According to r2SCAN+rVV10, MgTiO3 (Cm) has a hole eff. mass (directional harmonic avg.) of 1.644 m_e.
According to SevenNet-l3i5+D3(BJ) (machine-learned potential), BaZrGe2O7 (Imma) (remark: without LO-TO splitting) has a highest optical phonon frequency at Γ of 791 1/cm.
According to PET-MAD-S 1.6 (machine-learned potential), rhombohedral TaNbC2 (R-3m, no. 166) ((0001) plane strained biaxially by -3%) has a volume of 11 A^3/atom.
According to PBE+U, ZrO2 (P42/nmc) (remark: doubtful) has a hole eff. mass (directional harmonic avg.) of 1.488 m_e.
According to r2SCAN meta-GGA, magnesium metagermanate ilmenite has a static k value of 10. As measured, MgGeO3 (Pbca) has a static permittivity of 6.8 (polycrystal, microwave dielectric measurement).
According to GFN1-xTB (tight binding), orthorhombic Ge9C (Imm2, no. 44) has a N(E) within ~0.2 eV of EF of 0.049 states/eV per atom.
According to DFT-LDA, hexagonal SnZnS2 (P-6m2, no. 187) (remark: doubtful: the gap is so narrow that the bands may be inverted) has a CBM effective mass of 0.54 m_e.
At the SevenNet-0 (machine-learned potential) level, hexagonal TiMo3S8 (P-6m2, no. 187) (remark: doubtful: it includes the strain energy of another functional's geometry) shows a ΔHf of -1.0 eV/atom.
At the DFT (PBEsol) level, Cu3TaTe3Se (R3m) (-1.2% biaxial strain in the (10-10) plane) shows a unit-cell parameter c of 10.08 Å, a density of 7.209 g cm⁻³, a mean nearest-neighbor separation of 2.479 Å and a largest Cu–ligand distance in the first coordination shell of 2.934 Å.
At the DFT-LDA level, trigonal Ti2SSe3 (P3m1, no. 156) (remark: without LO-TO splitting) shows a highest optical phonon frequency at Γ of 368 1/cm.
At the DFT (PBE) level, In2CO (R-3m) shows a cell length a of 3.420 Å, a unit-cell parameter c of 16.52 Å, a density of 7.669 g cm⁻³ and a mean nearest-neighbor separation of 2.378 Å.
According to MACE-MPA-0 (machine-learned potential), hexagonal CoCuSn (P6_3/mmc, no. 194) has an incompressibility of 124 GPa.